Calculated properties

- KTlBr2 (space group P-3m1): r2SCAN (remark: without LO-TO splitting) highest zone-center phonon frequency 129 cm⁻¹
- Ag$_5$CuGaSn (space group Pmm2, no. 25), +1.5% [100] uniaxial strain: PBEsol density of states within about 0.2 eV of the Fermi level 0.281 states/eV per atom
- TiTaN (space group Cmmm), +3.6% shear strain between [100] and [001]: PW91 calculated band gap 0.0 eV
- ZrSe2 (space group Pca21): PBEsol hole mass (harmonic mean over directions) 0.268 m_e
- bismuth oxytelluride (space group I4/mmm, no. 139): PW91 density of states within about 0.2 eV of the Fermi level 0.049 states/eV per atom
- TiAl3-type Pd$_3$V, lattice parameters set to TaPd$_3$ values: LDA density of states within about 0.2 eV of the Fermi level 0.874 states/eV per atom, mean Fermi velocity 2.867 10⁵ m/s, spin polarisation near the Fermi level 33.70 %, largest spin moment on one atom 0.600 μB
- InN$_6$Sc$_5$ (space group C2/m, no. 12), under biaxial strain of +2% in the (001) plane: PBEsol volume 12 Å³ per atom
- chalcopyrite magnesium silicon nitride (space group I$\bar{4}$2d, no. 122): r2SCAN calculated smallest direct gap 4.280 eV [observed: MgSiN2 (Pna21): smallest direct gap = 6.35 eV (film, optical transmittance)]